Calculated properties

ε-TaN [No. 189], chromium at the tantalum position (CrTa) (6-fold site), 11.1% Cr doping | r²SCAN | lattice parameter a: 5.185 Å | unit cell dimension c: 2.894 Å | relative change in volume per atom: -1.135 %
Sr3Cr2O8 [R-3m] | r²SCAN | lattice parameter a: 5.555 Å | unit cell dimension c: 20.18 Å; vs expt.: a = 5.572, c = 20.172 Å (trigonal R-3m, 300 K, powder XRD)
Ti4Ge2AlPb [No. 10] | r²SCAN | lattice parameter a: 6.045 Å | unit-cell parameter b: 3.519 Å | density ρ: 6.267 g/cc | ⟨dNN⟩: 2.599 Å | average distance from Al to its 6 nearest neighbors: 2.859 Å
Hf2Fe3Sn [No. 194] | r²SCAN | lattice parameter a: 5.109 Å | unit cell dimension c: 8.474 Å
Pd2Sn3 [No. 194], indium at the palladium position (InPd), 1 in every 12 substituted | r²SCAN | lattice parameter a: 4.413 Å | unit cell dimension c: 13.12 Å | average distance from the impurity site to the 8 nearest atoms: 2.969 Å | relative change in volume per atom: 2.867 %
BaZnIn3 [I4mm], Mg substituting for Zn, 1 in 5 | r²SCAN | lattice parameter a: 4.819 Å | unit cell dimension c: 12.03 Å | average distance from the impurity site to the 5 nearest atoms: 2.909 Å | relative change in volume per atom: 1.749 %
V5Mo [No. 164] | r²SCAN | lattice parameter a: 4.253 Å | unit cell dimension c: 5.214 Å
Rb3Na2AuSb2 [R-3m] | r²SCAN | lattice parameter a: 5.801 Å | unit cell dimension c: 28.31 Å
ZnP2 [No. 33], tin at the phosphorus position (SnP) (site 1 of 2), 1 in every 16 substituted | r²SCAN | lattice parameter a: 9.325 Å | unit-cell parameter b: 5.157 Å | unit cell dimension c: 5.047 Å | average distance from the impurity site to the 4 nearest atoms: 2.563 Å | relative change in volume per atom: 2.833 %
U3O8 [No. 162] | GGA-PBEsol | lattice parameter a: 6.401 Å | unit cell dimension c: 4.131 Å | density ρ: 9.541 g/cc | ⟨dNN⟩: 2.118 Å | average distance from U to its 6 nearest neighbors: 2.187 Å; vs expt.: a = 6.815, c = 4.136 Å (diffraction); U3O8 (pitchblende): density 8300 kg/m³ (298 K)
TiTa2Ge3Si3 [No. 5] | r²SCAN | lattice parameter a: 4.841 Å | unit-cell parameter b: 8.412 Å | unit cell dimension c: 6.668 Å | density ρ: 8.707 g/cc | ⟨dNN⟩: 2.607 Å | ∠(a, c) of the conventional cell: 90.15 degrees
Cs4O5At [No. 79] | r²SCAN | lattice parameter a: 9.094 Å | unit cell dimension c: 6.020 Å
Nb2Ru2Au [No. 127], nickel at the gold position (NiAu), 1 in every 6 substituted | r²SCAN | lattice parameter a: 7.325 Å | unit cell dimension c: 3.049 Å | average distance from the impurity site to the 14 nearest atoms: 2.986 Å | relative change in volume per atom: -0.721 %
IrIn6 [No. 123], nickel at the iridium position (NiIr), 1 in every 4 substituted | r²SCAN | lattice parameter a: 4.551 Å | unit cell dimension c: 8.073 Å | average distance from the impurity site to the 8 nearest atoms: 2.698 Å | relative change in volume per atom: -0.878 %
Mg4GaSn, (101) film, about 11 Å thick ({111} on the underlying cubic axes) | GGA-PBEsol | lattice parameter a: 4.643 Å | unit-cell parameter b: 8.116 Å | ⟨dNN⟩: 2.786 Å | thickness between the outermost atoms: 9.143 Å
MgPt5P [No. 123] | r²SCAN | lattice parameter a: 3.909 Å | unit cell dimension c: 6.961 Å